We ran r²SCAN on hexagonal CaRh6Bi4 in #187 and found that its theoretical band gap is 0.00 eV.
When monoclinic YBS3 in #14 is calculated with HSE, the theoretical band gap is 2.86 eV.
When hexagonal Cs2SnGe3O9 in #176 is calculated with HSE, the theoretical band gap is 4.70 eV.
When monoclinic Sr2Br3Cl in #12 is calculated with HSE, the theoretical band gap is 5.76 eV.
We ran r²SCAN on tetragonal SrIrPdSn2 in #129 and found that its theoretical band gap is 0.00 eV.
We ran r²SCAN on triclinic zirconium tetrafluoride in #2 and found that its theoretical band gap is 6.20 eV.
Measurements on Cu2HgSnS4 (I-42m) find a band gap of 0.83 eV (powder, UV/Vis/NIR diffuse reflectance). When orthorhombic Cu2HgSnS4 in #31 is calculated with HSE, the theoretical band gap is 0.74 eV.
We ran HSE on orthorhombic MnZrSnSe3 in #63 and found that its theoretical band gap is 0.00 eV.
When monoclinic K2Cd3SnP4 in #8 is calculated with r2SCAN+rVV10, the theoretical band gap is 0.00 eV.
When orthorhombic chromium antimonate in #65 is calculated with HSE, the theoretical band gap is 2.98 eV.
When monoclinic LiSr2Al(CN2)4 in #15 is calculated with HSE, the theoretical band gap is 4.84 eV.
When orthorhombic Rb2PbBr4 in #55 is calculated with r2SCAN+rVV10, the theoretical band gap is 3.16 eV.
We ran r²SCAN on cubic Y3Ni6Ge2 in #229 and found that its theoretical band gap is 0.00 eV.
We ran r²SCAN on hexagonal Zr3Pt2CuAl3 in #189 and found that its theoretical band gap is 0.00 eV.
When triclinic KFe(HSO4)(SO4)·2H2O in #1 is calculated with HSE, the theoretical band gap is 4.26 eV.
We ran HSE on trigonal CsKPuBr6 in #163 and found that its theoretical band gap is 2.26 eV.